tetragonal AcZn₂PN₄ (I-42m, #121), neutral P-on-Zn antisite, supercell size: 32 atoms by TASK -> calculated ε(lowest unoccupied) − ε(highest occupied) 0.831 eV
tetragonal Ca₆AuAg (I4/mmm, #139), (100) facet, film thickness 13.0 Å by r2SCAN -> E_vac − EF 2.85 eV
MgBe2N2 (P-3m1) by PBEsol+D3 -> calculated lowest direct band-gap energy E_dir 5.139 eV
Ti2SiSb3 (P-4m2), Cd substituting for Sb (9-fold site), 1 in 12 by r2SCAN (remark: doubtful: the average over energy may be far from the value at the Fermi level itself, and can even change the other way) -> DOS near EF (about ±0.4 eV) 0.434 states/eV per atom
orthorhombic Mo₂RhNi (Pmmm, #47), (110) facet, film thickness 6.6 Å by TASK -> DOS near EF (about ±0.2 eV) 1.028 states/eV per atom
tetragonal TiCoNiZn (I-4m2, #119), (100) facet, film thickness 3.8 Å by PBEsol -> specific surface energy 2.28 J/m²
monoclinic Pb₂MoO₅ (C2/m, #12), substitutional H impurity at the O site (site 3 of 4), 1 in every 20 substituted by HSE06 -> calculated largest eigenvalue gap in the neighborhood of the Fermi level 2.183 eV, calculated ε(lowest unoccupied) − ε(highest occupied) 2.183 eV, total spin magnetic moment of the cell 1 μ_B; vs lab value: undoped Pb2MoO5 (C2/m): band gap = 4.25 eV (single crystal, optical absorption edge)
tetragonal TiCu₃Zn₄ (P4/mmm, #123) by BEEF-vdW -> DOS near EF (about ±0.4 eV) 0.492 states/eV per atom
rhombohedral Bi₂Sb₂Te₃ (R-3m, #166), (11-20) facet, film thickness 6.6 Å by MS-B86bl -> E_vac − EF 4.36 eV
tetragonal Sr₃BeN₂O (P4/mmm, #123), (110) facet, film thickness 7.9 Å by HISS -> EA 1.45 eV
orthorhombic Ag₂O₃ (Fdd2, #43), substitutional In impurity at the Ag site, x_In = 8.33% by DD-PBE0 -> calculated largest eigenvalue gap in the neighborhood of the Fermi level 1.246 eV, calculated ε(lowest unoccupied) − ε(highest occupied) 1.246 eV
hexagonal Pd₂Sn₃ (P6₃/mmc, #194), (0001) facet, film thickness 13.0 Å by HSE06 (remark: doubtful: it includes the strain energy of another functional's geometry) -> specific surface energy 0.90 J/m²
Y5InAl2 (Fmmm), neutral Y-on-In antisite, 32-atom cell by r2SCAN+SOC -> DOS near EF (about ±0.4 eV) 1.076 states/eV per atom
orthorhombic Ba₂SiO₄ (Pnma, #62), substitutional Ga impurity at the Si site, 1 in every 4 substituted by PBEsol -> total spin magnetic moment of the cell 0.999 μ_B, maximum local spin moment 0.215 μ_B
monoclinic Y₅Se₅S₂ (C2/m, #12), substitutional Te impurity at the S site, 1 in every 6 substituted by PBEsol -> ΔE_sub 1.62 eV
trigonal Cr₂Mn (P-3m1, #164), (0001) facet, film thickness 12.2 Å by r2SCAN+rVV10 (remark: doubtful) -> DOS near EF (about ±0.2 eV) 1.150 states/eV per atom